Within PBEsol, Y2InGaO6 [R3] (at 4 GPa) (remark: doubtful) is found to have a hole effective mass (harmonic mean over directions) of 2.770 m0. BiCo2LiO4 [P4/nmm] was studied in r2SCAN, where its max. atomic spin moment ms equals 2.570 Bohr magnetons. Within rev-vdW-DF2, ordered AlSe0.75S0.25 [P3m1] is found to have a formation enthalpy of -0.80 eV/atom. Within PBEsol, Mg2AsI [R3m] (uniaxially strained by +3% along [11-20]) is found to have a strain-induced change in total energy of 2.920 meV per atom and a uniaxial stress (+ tensile, − compressive) of 0.992 GPa. NbHfN2 [P-6m2] was studied in SevenNet-0 (machine-learned potential), where its lowest optical phonon frequency at Γ (imaginary shown as negative) equals 113.3 cm⁻¹. Al7CoTi4 [Imm2] (-1.5% biaxial strain parallel to (001)) was studied in PBE, where its first-shell Ti bond distance (max.) equals 3.021 Å and its strain along the (001) plane normal equals 1.028 %. Within PW91, hexagonal close-packed magnesium metal (+1% biaxial strain parallel to (0001)) is found to have an atomic volume of 23.3 A^3/atom. Experiment gives unstrained Mg (P63/mmc) a volume of 23.24 Å³/atom (diffraction). InGa2BN4 [Cm] was studied in PBEsol, where its unit-cell parameter a equals 11.46 Å, its cell parameter along the b axis equals 3.106 Å, its lattice constant c equals 5.415 Å, its D_calc equals 6.163 g cm⁻³, its mean nearest-neighbour distance equals 1.774 Å and its conventional-cell β equals 116.1 degrees.